As measured, Bi4Pb7Se13 (C2/m) has a volume of 28.80 Å³/atom (300 K, diffraction). When Bi$_{4}$Pb$_{7}$Se$_{13}$ (C2/m) is calculated with vdW-DF3-opt2, the volume is 29.4 Å³ per atom.
Measurements on Cs2TeBr6 (Fm-3m) find a volume of 35.85 Å³/atom (diffraction). We ran PBEsol on vacancy-ordered double perovskite Cs$_{2}$TeBr$_{6}$ (Fm$\bar{3}$m) and found that its volume is 35.8 Å³ per atom.
We ran r2SCAN+rVV10 on ZrSi$_{2}$ (Cmcm) and found that its cohesive energy is 5.89 eV per atom.
When CdFe2O4 (alloy, Fd-3m) is measured, the smallest direct gap is 2.1 eV (film, 130 nm, optical absorption). We ran r2SCANh on spinel CdFe2O4 (Fd-3m) and found that its theoretical least direct gap is 2.89 eV.
In the lab, Cu3SbSe3 (Pnma) shows a volume of 20.70 Å³/atom (diffraction). When Cu3SbSe3 (Pnma) is calculated with HSEsol, the volume is 20.2 Å³ per atom.
As measured, AgLa (Pm-3m) has a C11 of 60.3 GPa (270 K, elastic constant measurement) and a C12 of 43.2 GPa (270 K, elastic constant measurement). We ran r2SCAN0 on CsCl-type AgLa and found that its isotropic shear modulus is 24.6 GPa, its isotropic Young's modulus is 64.3 GPa, its isotropic Poisson's ratio is 0.307, its elastic constant C11 is 89.0 GPa, its elastic constant C12 is 38.8 GPa and its elastic constant C13 is 38.8 GPa.
Measurements on BaO2 (I4/mmm) find a refractive index of 1.85 (at 589 nm, greatest principal value). When tetragonal BaO$_{2}$ (I4/mmm) is calculated with HSE06 (remark: of the electrons alone, at long wavelengths), the refractive index is 1.79 and the birefringence is 0.0629.
As measured, GaAgS2 (I-42d) has a C33 of 75.8 GPa (tetragonal, single crystal, 298 K), a C44 of 24.9 GPa (average of published measurements) and a C66 of 30.8 GPa (tetragonal, single crystal, 298 K). We ran rev-vdW-DF2 on tetragonal GaAgS$_{2}$ and found that its elastic constant C33 is 74.8 GPa, its elastic constant C44 is 21.1 GPa and its elastic constant C66 is 31.7 GPa.
When NiS (P63/mmc) is measured, the formation enthalpy is -92.8 kJ/mol, or -0.481 eV/atom (NiAs type, 298 K). We ran HSEsol on alpha-NiS and found that its formation energy is -0.78 eV per atom.
In experiments on Sr2Si5N8 (Pmn21), the optical gap is 4.4 eV (approximate, reflection spectrum). When Sr$_{2}$Si$_{5}$N$_{8}$ (Pmn2$_{1}$) (single point on the r2SCAN geometry) is calculated with G₀W₀@r2SCAN, the theoretical least direct gap is 5.10 eV.
In experiments on PtFe3 (Pm-3m), the saturation moment per atom is 2.2 μB (Cu3Au (L1_2) type, ordered, extrapolated to 0 K, magnetization). We ran r2SCAN on L12 PtFe$_{3}$ (Pm$\bar{3}$m) and found that its magnetic moment is 2.34 μB per atom.
When Co2SiO4 (Pnma) is measured, the formation enthalpy is -1408 kJ/mol (298 K). When Co$_{2}$SiO$_{4}$ (Pnma) is calculated with r2SCAN+D3 (remark: D3 may have made this false), the formation energy is -1.94 eV per atom.
We ran BEEF-vdW on honeycomb IrNa$_{2}$O$_{3}$ and found that its volume is 11.8 Å³ per atom.
As measured, NbB (Cmcm) has a = 3.296, b = 8.722, c = 3.165 Å (polycrystal, 295 K, powder X-ray diffraction, on the paper's own axes). When CrB-type NbB is calculated with vdW-DF2, the lattice constant a is 3.362 Å, the lattice constant b is 8.904 Å and the lattice constant c is 3.199 Å.
When Al$_{6}$BeO$_{10}$ (P2$_{1}$/c) is calculated with MACE-MPA-0 (a learned potential that was trained on PBE), at its own relaxed structure and not DFT's, the volume is 8.9 Å³ per atom.
In experiments on BiTeI (P3m1), the formation enthalpy is -82.58 kJ/mol, or -0.2853 eV/atom (298 K, EMF data of Aliev and Babanly 2008). We ran SCAN on BiTeI (P3m1) and found that its formation energy is -0.30 eV per atom.
In experiments on Ni3S2 (R32), the formation enthalpy is -216 kJ/mol (298 K). When heazlewoodite (Ni$_{3}$S$_{2}$) is calculated with LDA, the formation energy is -0.52 eV per atom.
In the lab, RhSe2 (Pa-3) shows a volume of 17.84 Å³/atom (diffraction). We ran LAK on pyrite-type RhSe$_{2}$ and found that its volume is 19.8 Å³ per atom.
When Cs$_{3}$As (P6$_{3}$cm) (geometry from r2SCAN plus rVV10 nonlocal correlation) is calculated with HLE17, the theoretical band gap is 0.82 eV.
When L21 TiCo$_{2}$Si is calculated with r2SCAN, the cohesive energy is 5.39 eV per atom.
We ran PBE0 on CdYCsSe$_{3}$ (Cmcm) and found that its formation energy is -1.57 eV per atom.
When Ca (Fm-3m) is measured, a = 5.582 Å (face-centered cubic, 298 K). We ran B3LYP on fcc Ca (Fm-3m) and found that its lattice constant a is 5.580 Å.
Experimentally, Sr5Nb4O15 (P-3c1) has a volume of 13.30 Å³/atom (293 K, diffraction). When Sr5Nb4O15 (P-3c1) is calculated with PBE+D3, the volume is 13.3 Å³ per atom.
When CdEr2S4 (Fd-3m) is measured, a = 11.198 Å (spinel). We ran revPBE+D3 on spinel CdEr$_{2}$S$_{4}$ and found that its lattice constant a is 11.063 Å.